Computed values

formula & space group & system & theory & remark & result & lab value \\
\hline
(11$\bar{2}$0) h-magnesia surface & No. 194 & t$_{film}$ = 8.8 Å & HSE06@PBE & - & electron affinity 2.04 eV & MgO (Fm-3m): electron affinity 1 eV \\
TiSn$_2$Si$_3$O$_{12}$ & No. 3 & - & SevenNet-0+D3(BJ) (machine-learned potential) & - & shear modulus (Hill average) 15.64 GPa; Young's modulus (Hill average) 38.22 GPa; highest zone-centre vibration of the computed cell 1024 cm⁻¹; energy of mixing from TiSiO4 and SnSiO4 in the P2 structure -6.787 meV/atom; Poisson's ratio (Hill average) 0.222; longitudinal speed of sound in a polycrystal 3.569 km/s & - \\
Ti$_2$CN & No. 123 & germanium-on-carbon substitution (Ge$_\text{C}$), 1/8 substitution & vdW-DF2 & doubtful: it includes the strain energy of another functional's geometry & substitution energy 4.57 eV & - \\
ReAg$_2$Cl$_6$ & No. 148 & nanosheet, 1 ML & LDA & doubtful & work function 5.89 eV & - \\
BiSbSeTe$_2$ & No. 160 & - & PBE+D3(BJ) & - & volume 30.7 Å³ per atom & - \\
beta-Si3N4 & P63/m & (0001) surface, 4.4 Å film & rev-vdW-DF2 & - & ionization potential 5.97 eV & - \\
MnCoNi$_6$ & No. 123 & - & PBEsol & - & lattice constant a 3.486 Å; lattice constant c 7.003 Å & - \\
(11$\bar{2}$0) PdHfO$_3$ surface & No. 148 & t$_{film}$ = 8.2 Å & PBE & doubtful: the cells may differ in a second way, such as a distortion that only some of them made, so their differences needn't come from the stated change & ionization potential 5.81 eV & - \\
In$_4$AlP$_5$ & No. 8 & titanium-on-indium substitution (Ti$_\text{In}$) (site 4 of 4), 1/12 substitution & PBE & doubtful & net spin moment of the cell 1.001 μB; largest spin moment on one atom 0.698 μB & - \\
Sr$_2$SnS$_4$ & No. 40 & chlorine-on-sulfur substitution (Cl$_\text{S}$) (5-fold site), 12.5% Cl-doped & LDA & - & computed widest gap near the Fermi level 1.284 eV; computed gap between filled and empty levels 0.000 eV & - \\
Ga6Se3Te2S & - & sheet & MACE-MPA-0+D3(BJ) (machine-learned potential) & doubtful: the cell and its end members may not have kept one structure & energy of mixing from Ga2SeS and Ga2SeTe as such sheets -6.287 meV/atom & - \\
PtSeTe & P3m1 & (11-20) surface, 7.8 Å film & r2SCAN & - & work function 5.11 eV & - \\
Si$_2$GeSn & No. 115 & aluminum-on-silicon substitution (Al$_\text{Si}$), 1/16 substitution & PET-OMAD-S (machine-learned potential) & - & substitution energy 0.14 eV & - \\
ScGaAl2P4 & P4/mmm & (110) surface, 7.7 Å film & r2SCAN+rVV10 & - & work function 4.73 eV & - \\
GaAlN$_2$ & No. 160 & - & LDA & - & volume 10.7 Å³ per atom & - \\
VRuCoNiSi$_8$ & No. 8 & - & AM05 & doubtful: it includes the strain energy of another functional's geometry & energy of mixing from Ru2CoNiSi8 and V2CoNiSi8 in the C2/m structure 16.76 meV/atom & - \\
Al$_6$As$_3$Sb$_2$P & No. 8 & - & PBEsol & - & energy of formation -0.32 eV per atom & - \\
(11$\bar{2}$0) GaAl$_2$P$_2$As surface & No. 156 & t$_{film}$ = 7.8 Å & revPBE+D3(BJ) & - & computed band gap 1.26 eV & - \\
Sr$_3$In & No. 225 & - & RPBE & - & energy of formation -0.25 eV per atom & - \\
PbF2 & R-3m & Se substituting for F, under -3% of biaxial strain in the (111) plane, 1 in 16 & PBE & doubtful: it includes the strain energy of another functional's geometry & substitution energy 5.39 eV & - \\
NbMoS$_4$ & No. 8 & - & PBE+D3(BJ) & - & density of states within about 0.4 eV of the Fermi level 0.360 states/eV per atom & - \\
(100) SnSi$_2$C$_3$ surface & No. 44 & t$_{film}$ = 6.5 Å & LDA & - & computed band gap 0.34 eV & - \\
(110) HfNbC$_2$ surface & No. 123 & t$_{film}$ = 9.1 Å & SevenNet-0 (machine-learned potential) & - & surface energy 1.67 J/m² & - \\
barium monosilicide (BaSi) & No. 63 & - & MACE-MPA-0 (machine-learned potential) & - & volume 31.6 Å³ per atom & volume 30.97 Å³/atom (diffraction) \\